Computed values

crystal, space group, system, measured, functional, remark, result
AuCu3-type LaPd3, -, -, -, PBEsol, -, electrical resistivity of a square nanowire 8 nm wide at 300 K 16.6 μΩ-cm
DyYO3, C2, -, -, DD-r2SCANH, 4f levels left out, offset of the lowest direct gap above the band gap computed with DD-r²SCANH 0.04 eV
rock-salt SrO, Fm-3m, temperature: 300, thermal conductivity = 12 W/(m K) (300 K), HSE06, -, "lattice thermal conductivity along the most conductive direction at 300 K from the Boltzmann transport equation with HSE06 11.65 W m-1 K-1; directionally averaged lattice thermal conductivity κL of the isotopically pure crystal at 300 K from the HSE06 phonon BTE 11.68 W m-1 K-1; 4-phonon scattering normalised by total scattering for heat-transporting modes at 300 K (phonon Boltzmann equation, HSE06 hybrid DFT) 12.4 %; MFP below which phonons contribute 50% of κ_lat at 300 K (HSE06, BTE) 70.3 nm; κph(300 K) along a from HSE06 Boltzmann transport calculations 11.65 W m-1 K-1; lattice thermal conductivity along the b axis at 300 K from the Boltzmann transport equation with HSE06 11.65 W m-1 K-1"
CuNaSr, "P-3m1, no. 164", -, -, "r2SCAN, at 300 K with vibrations", -, r2SCAN volume at 300 K including vibrational effects 36.30 A^3/atom
N2Nd3(10-13) slab, "P-3m1, no. 164", -, -, r2SCAN, -, specific surface energy 0.9 J m-2
GeIn2MgN4, "Pmn21, no. 31", temperature: 300, -, Boltzmann equation in r2SCAN+rVV10, -, "directionally averaged lattice thermal conductivity κL at 300 K from the r2SCAN phonon BTE 46.69 W m-1 K-1; minimum over directions of the lattice thermal conductivity κl at 300 K from r2SCAN Boltzmann transport 43.14 W m-1 K-1; max/min LTC anisotropy at 300 K (DFT-r2SCAN + BTE) 1.22; mean ratio of phonon line width to phonon frequency at 300 K (DFT-BTE, r2SCAN) 0.40 %; relative coherence contribution to the lattice thermal conductivity at 300 K (BTE, r2SCAN) 0.24 %"
YSc3Ni4, R-3m, -, -, G0W0@r2SCAN, -, G0W0 electron lifetime at 2 eV 6.5 fs; G0W0 electron inelastic mean free path at 2 eV 1.3 nm; G0W0 electron inelastic mean free path at 5 eV 0.36 nm; G0W0 quasiparticle lifetime of holes 2 eV below the Fermi level 5.7 fs; hole IMFP at 2 eV (G0W0) 0.5 nm
Al2CaGe2O8, "P-1, no. 2", -, -, r2SCAN+rVV10, -, magnetization M 0.0 μ_B/atom
K2NiO2, "I4/mmm, no. 139", -, -, Boltzmann equation in r2SCAN+U, without scattering by spins, "κ_lat anisotropy ratio (max/min) at 300 K from BTE calculations using r2SCAN with a Hubbard U correction 1.46; κ_lat along the lowest-conductivity axis (T = 300 K, BTE, r²SCAN+U) 3.27 W m-1 K-1; directionally averaged κL at 300 K (BTE, r2SCAN+U) 3.77 W m-1 K-1; average lattice thermal conductivity at 300 K for a grain size of 50 nm (r2SCAN+U) 2.7 W m-1 K-1"
Sc6AsSe5, C2/m, -, -, r2SCAN with the coupling to phonons, -, "r2SCAN electronic specific heat coefficient γ, including any spin-orbit correction 19.90 mJ/(mol K²)"
Lu2PtN2, I4/mmm, -, -, r2SCAN, -, ρ 13.63 g/cc; energy relative to competing phases 25 meV per atom; cohesive energy 6.44 eV atom⁻¹; DOS at the Fermi level 0.10 per eV per atom
CaF4Sn, "P4/nmm, no. 129", -, -, r2SCAN, -, atomic volume 15 A^3/atom